{"compound": "orthorhombic MgCl2", "space_group": "Pnnm, #58", "method": "vdW-DF-C09", "average volume per atom [Å³/atom]": 21.4, "observed": "MgCl2 (P-3m1): volume 22.68 Å³/atom (diffraction)"}
{"compound": "rhombohedral WVCN", "space_group": "R3m, #160", "system": "uniaxially strained by +1% along [0001]", "method": "r2SCAN meta-GGA", "theoretical energy band gap [eV]": 0.00}
{"compound": "hexagonal Ga2Th", "space_group": "P6/mmm, #191", "method": "DFT (PBEsol)", "average volume per atom [Å³/atom]": 21.5, "observed": "volume 22.17 Å³/atom (diffraction)"}
{"compound": "orthorhombic AlGaTi2", "space_group": "Cmmm, #65", "system": "ε_biax = +1.5% in the (100) plane, all other strains zero", "method": "DFT (PBEsol)", "average distance from each atom to its closest neighbor [Å]": 2.783, "distance from gallium to the closest atom in its first coordination shell [Å]": 2.783, "longest Ga–neighbour distance in the first coordination sphere [Å]": 2.841}
{"compound": "orthorhombic PbBr2", "space_group": "Cmce, #64", "method": "DFT-LDA", "remark": "without LO-TO splitting", "maximum zone-center phonon frequency (no LO-TO splitting) [cm-1]": 155}
{"compound": "orthorhombic AgMo", "space_group": "Cmmm, #65", "system": "ε = +2% along [001], all other strain components zero", "method": "DFT (PBEsol)", "DOS within ~0.2 eV of EF [states/eV per atom]": 0.739}
{"compound": "AgAuS", "space_group": "Cmcm", "method": "MACE-MPA-0+D3(BJ) (machine-learned potential)", "ΔHf [eV per atom]": 0.04}
{"compound": "TaS2", "system": "2D sheet, isotropic in-plane strain of +1%", "method": "DFT (PBEsol)", "DOS within ~0.2 eV of EF [states/eV per atom]": 0.748, "energy difference ΔE with respect to the unstrained lattice [meV per atom]": 2.791, "mean normal membrane stress (tension positive) [N/m]": 1.581}
{"compound": "rhombohedral Mn2SeTe", "space_group": "R3m, #160", "system": "cell parameters taken from Zn2SeTe", "method": "DFT (PBE)", "average distance from each atom to its closest neighbor [Å]": 2.535, "mean bond length between the Mn site and its 4 nearest neighbours [Å]": 2.590}
{"compound": "orthorhombic CoFeB2", "space_group": "Pmn2_1, #31", "method": "DFT (PBEsol)", "average volume per atom [Å³/atom]": 7.7}
{"compound": "trigonal Sc3B5N8", "space_group": "P3m1, #156", "method": "DFT (PBEsol)", "DOS within ~0.4 eV of EF [states/eV per atom]": 0.276}
{"compound": "LiCa3MgB3N6", "space_group": "R-3m", "system": "+1.2% biaxial strain in the (0001) plane", "method": "DFT (PBEsol)", "remark": "without LO-TO splitting", "maximum zone-center phonon frequency (no LO-TO splitting) [cm-1]": 1748}
{"compound": "rhombohedral HgCdTe2", "space_group": "R3m, #160", "method": "Stillinger-Weber (force field)", "C44 [GPa]": 15.42, "Poisson's ratio (Hill)": 0.323, "longitudinal acoustic velocity (polycrystalline average) [km s⁻¹]": 3.059, "transverse wave speed cT in a polycrystalline solid [km s⁻¹]": 1.565, "elastic Debye temperature θD [K]": 161.4}
{"compound": "monoclinic Sn2CdSe2Te", "space_group": "C2, #5", "system": "50% unlike-species pairs, C2 ordering", "method": "rev-vdW-DF2", "ΔHf [eV per atom]": -0.40}
{"compound": "TlCl", "space_group": "Pm-3m", "method": "B3PW91", "theoretical energy band gap [eV]": 2.98, "observed": "band gap 3.2 eV (cubic)"}
{"compound": "rhombohedral Hf2NO", "space_group": "R-3m, #166", "method": "DFT (PBEsol)", "average volume per atom [Å³/atom]": 11.5}